Calculated properties

When MoCu2 (space group I4/mmm, tetragonal) is calculated with GGA-PBEsol, the V/N is 12.7 Å³ per atom.

We ran GGA-PBEsol on LaCdPS (space group R-3m, rhombohedral) and found that its V/N is 24.0 Å³ per atom.

We ran r²SCAN on antiperovskite Lu3AlC and found that its V/N is 21.1 Å³ per atom.

When Ta2Co9Ni (space group P4/mmm, tetragonal) is calculated with SevenNet-0 (machine-learned potential), the V/N is 11.7 Å³ per atom.

We ran GGA-PBEsol on Hf4FeZn3 (space group P4/mmm, tetragonal) (no spin) and found that its V/N is 16.6 Å³ per atom.

When CV2 (Pbcn) is measured, the volume is 10.99 Å³/atom (diffraction). When CV2 (space group P-3m1) is calculated with r²SCAN, the V/N is 10.8 Å³ per atom.

When Cu5AgNi2 (space group I4/mmm, tetragonal) is calculated with r²SCAN, the V/N is 11.9 Å³ per atom.

In experiments on unstrained C8H8N18O8 (P-1), the volume is 10.31 Å³/atom (85 K, diffraction). We ran SevenNet-0+D3(BJ) (machine-learned potential) on C8H8N18O8 (space group P-1, triclinic) (+1% biaxial strain in the (001) plane) (remark: doubtful: it relaxed to a cell whose proportions differ from the given one's by over 8%) and found that its V/N is 11.0 Å³ per atom.